PBEsol predicts that GaIn$_{3}$NAs$_{3}$ (P3m1, No. 156) has an atomic volume of 23 Å³/atom.
MACE-MPA-0 (machine-learned potential) predicts that MoTaSi$_{4}$C$_{6}$ (P3m1, No. 156) has an atomic volume of 12 Å³/atom.
OFR2 predicts that Ta3NbNi2 (Fmm2) has an atomic volume of 15 Å³/atom.
LDA gives Ag$_{5}$Sr (F$\bar{4}$3m, No. 216) (external pressure of 1 GPa) an atomic volume of 19 Å³/atom. In the lab, Ag5Sr (P6/mmm) at ambient pressure shows a volume of 21.29 Å³/atom (diffraction).
WC gives Pb$_{2}$TiHf$_{3}$ (Fmm2, No. 42) an atomic volume of 22 Å³/atom.
mBEEF gives Sn$_{2}$GeSi (P3m1, No. 156) (-0.75% biaxial strain parallel to (11$\bar{2}$0)) an atomic volume of 28 Å³/atom.
rSCAN gives B$_{2}$PAs (Pmc2$_{1}$, No. 26) (-1.2% biaxial strain parallel to (001)) an atomic volume of 12 Å³/atom.
HSE06 predicts that InZr$_{2}$N MAX phase has an atomic volume of 17 Å³/atom.